Crystal, Space group, Method, Result, experimental value
Mg3 Te4 Zn1, "I-42m, tetragonal", r²SCAN, calculated Eg^dir 2.65 eV, -
In1 Pr2 Te1, "R-3m, rhombohedral", r²SCAN+rVV10, volume per atom 32.9 A^3/atom, -
As2 Zn1, "P-3m1, trigonal", r²SCAN+rVV10, formation energy from the elements 0.10 eV/atom, As2 Zn1 (P21/c): formation enthalpy -10 kcal/mol (298 K)
double perovskite Sr2CuTeO6, -, r²SCAN+U, volume per atom 12.6 A^3/atom, volume 12.49 Å³/atom (diffraction)